1. LuOs2Si2(100) slab in I4/mmm, #139, 8.2 Å film: DFT-r2SCAN (remark: doubtful: it includes the strain energy of another functional's geometry) E_surf 2.6 J/m^2
2. SnPtS4 in P2/m, #10, sheet, 2 layers: rev-vdW-DF2 E_vac − E_CBM 5.1 eV
3. wurtzite CdSe in P63mc, (10-10) surface, 15.2 Å film: DFT-PBE average nearest-neighbor distance 2.645 Å, slab thickness between the outermost nuclei 13.16 Å, minimum distance between any two atoms 2.560 Å
4. hafnon (hafnium orthosilicate), (110)-oriented surface, 9.4 Å film: DFT-PBE E_vac − E_CBM 3.5 eV
5. α-titanium, substitutional Mo (Mo_Ti), under +1.6% of biaxial strain in the (0001) plane, 1 in 36: DFT-PBEsol substitutional energy 0.7 eV
6. ScCu3In2O6 in C2/m, #12, neutral In monovacancy (V_In), 36-atom cell: DFT-PBEsol mean radial shift ⟨Δr⟩ of the defect's first neighbours (negative if inward) 0.261 Å, maximum host-atom displacement 0.289 Å
7. Bi5Sb3 in R3m: DFT-HSE06 (remark: doubtful: the step to a band edge, which was taken from another method's bands, may not hold here) computed highest occupied to lowest unoccupied eigenvalue gap 0.000 eV
8. tetragonal barium titanium oxide in P4mm, #99, neutral Ba monovacancy (V_Ba), under -2.4% of biaxial strain in the (001) plane, 30-atom cell: DFT-PBE computed widest band gap in the vicinity of the Fermi level 2.195 eV, computed highest occupied to lowest unoccupied eigenvalue gap 0.000 eV [experiment: BaTiO3 (P4mm): band gap = 3.2 eV (undoped)]
9. Sr2Ni2SiGe in Pmm2, #25, As atom occupying a Ge lattice site (As_Ge), 1 in 4: DFT-r2SCAN DOS near EF (about ±0.4 eV) 0.749 states/eV per atom
10. monoclinic aluminium niobate(100) slab, 17.4 Å film: DFT-PBEsol ionization energy 7.7 eV
11. Al3In2GaN6 in P1, #1: DFT-r2SCAN direction-averaged hole mass mh (harmonic mean) 0.556 mₑ
12. gadolinium aluminate in R-3c, #167: DFT-PBE net magnetization 1.4 μB/atom
13. ordered In0.2Ga0.8Sb(11-20) slab in R3m, #160, 8.9 Å film: DFT-PBE average nearest-neighbor distance 2.697 Å, slab thickness between the outermost nuclei 7.816 Å, minimum distance between any two atoms 2.665 Å
14. chalcopyrite zinc tin antimonide(110) slab, 4.4 Å film: DFT-HSE06 computed smallest valence-to-conduction band gap at the same k-point 1.354 eV [experiment: bulk ZnSnSb2 (I-42d): band gap = 0.4 eV]
15. ordered In0.25Al0.75N in P3m1, #156: DFT-PBEsol cell length a 3.207 Å, c-axis lattice parameter 10.46 Å, crystal density 4.487 g/cm^3, average nearest-neighbor distance 1.914 Å, avg. distance from In to its 4 NNs 2.096 Å
16. ordered NiGe0.5Si0.5 in Pmm2, #25: PW91 DOS near EF (about ±0.2 eV) 0.319 states/eV per atom, average electron speed at the Fermi level 5.772 10⁵ m/s